DFT results

formula & space group & system & functional & remark & highest Γ-point phonon frequency [cm⁻¹] & observed \\
\hline
SnPb2Si3Ge6 & P31m, trigonal & (0001) plane strained biaxially by -2.4% & DFT (r2SCAN) & without LO-TO splitting & 368 & - \\
rock salt AgCl & - & - & DFT (PBE) & without LO-TO splitting & 93 & highest zone-centre phonon 105 cm⁻¹ (290 K, far-infrared reflection) \\
CaSO4 & F-43m, cubic & +1% uniaxial strain parallel to [001] & PBE+D3(BJ) & doubtful: differences from other cells or methods may come from unequal k-meshes, smearings or other settings; without LO-TO splitting & 1087 & unstrained CaSO4 (Cmcm): highest zone-centre phonon 1160 cm⁻¹ (Raman) \\
FeCo3Ni2 & P3m1, trigonal & - & EAM (force field) & without LO-TO splitting & 311 & - \\
HfMoN2 & P-6m2 & at 9 GPa & MACE-MPA-0 (machine-learned potential) & without LO-TO splitting & 470 & - \\
GaAlP2 & R3m & +1.2% shear strain between [0001] and [1-100] & PET-OMat-S (machine-learned potential) & without LO-TO splitting & 441 & - \\
ScGaAl2S6 & R3 & - & MACE-MPA-0 (machine-learned potential) & without LO-TO splitting & 343 & - \\
1T-NbSe2 & P-3m1 & -3% biaxial strain in the (0001) plane & GFN1-xTB (tight binding) & without LO-TO splitting & 285 & - \\
Re3Co3Pt2 & P-6m2 & - & PET-OMat-S (machine-learned potential) & without LO-TO splitting & 217 & - \\
rock-salt GaN & Fm-3m & -4.5% biaxial strain in the (001) plane, other dimensions held & GFN1-xTB (tight binding) & without LO-TO splitting & 243 & unstrained GaN (F-43m): highest zone-centre phonon 552 cm⁻¹ \\
LaFeSi & P4/nmm, tetragonal & +0.5% uniaxial strain parallel to [110] & DFT (PBEsol) & without LO-TO splitting & 387 & - \\
CuSnO2 & P4mm, tetragonal & - & DFT (LDA) & without LO-TO splitting & 561 & - \\
TiV & I4_1/amd, tetragonal & - & MACE-MPA-0 (machine-learned potential) & without LO-TO splitting & 158 & - \\
Ba3CaMn4O12 & P-3m1, trigonal & - & PET-OMat-S (machine-learned potential) & not the ground state; without LO-TO splitting & 689 & - \\
NaCl-type InAs & - & - & DFT (PBEsol) & without LO-TO splitting & 124 & InAs (F-43m): highest zone-centre phonon 217 cm⁻¹ (at room temperature, by Raman scattering) \\
CdHgSe2 & P3m1 & - & PET-OMat-S (machine-learned potential) & without LO-TO splitting & 169 & - \\
Ge4S7Se & R3m, rhombohedral & - & PET-MAD-S 1.6 (machine-learned potential) & without LO-TO splitting & 357 & - \\
CoFe2Ni & Pmm2, orthorhombic & - & EAM (force field) & without LO-TO splitting & 300 & - \\
AgI & Fm-3m & - & GFN1-xTB (tight binding) & without LO-TO splitting & 52 & AgI (P63mc): highest zone-centre phonon 112 cm⁻¹ (nanostructure, Raman scattering) \\
In2GaAlO6 & R3, rhombohedral & - & DFT (PBE) & without LO-TO splitting & 629 & - \\
Mg4ZnSe5 & I4/m, tetragonal & - & MACE-MPA-0 (machine-learned potential) & without LO-TO splitting & 214 & - \\
tetragonal BaTiO3 & P4mm & +2% biaxial strain in the (001) plane & rigid-ion Morse (force field) & doubtful; without LO-TO splitting & 645 & unstrained BaTiO3 (P4mm): highest zone-centre phonon 515 cm⁻¹ (single crystal, Raman) \\
KScFe2O4 & P4/mmm, tetragonal & - & PET-OMat-S (machine-learned potential) & without LO-TO splitting & 616 & - \\
In5P2As3 & Imm2 & - & GFN1-xTB (tight binding) & without LO-TO splitting & 337 & - \\
LiMgAuSn & F-43m, cubic & - & PET-OMat-S (machine-learned potential) & without LO-TO splitting & 288 & - \\
YGa2 & P6/mmm, hexagonal & -3% uniaxial strain parallel to [0001] & DFT (LDA) & without LO-TO splitting & 277 & - \\
TiW & Cmmm, orthorhombic & under uniaxial strain of +3.6% in the [001] direction, other dimensions fixed & EAM (force field) & without LO-TO splitting & 248 & - \\
Y3C2Br & P-3m1, trigonal & (0001) plane strained biaxially by +1.5% & DFT (LDA) & without LO-TO splitting & 534 & - \\
TiN & - & - & optB88-vdW & without LO-TO splitting & 505 & - \\
PdRuCo4Pt2 & P2/m, monoclinic & - & MACE-MPA-0 (machine-learned potential) & without LO-TO splitting & 223 & - \\
Nb2N3 & P-3m1, trigonal & - & DFT (PBEsol) & without LO-TO splitting & 1099 & - \\
C & Fmmm, orthorhombic & - & optB88-vdW & without LO-TO splitting & 1554 & C (Fmmm): highest zone-centre phonon 1584 cm⁻¹ (nanostructure, Raman) \\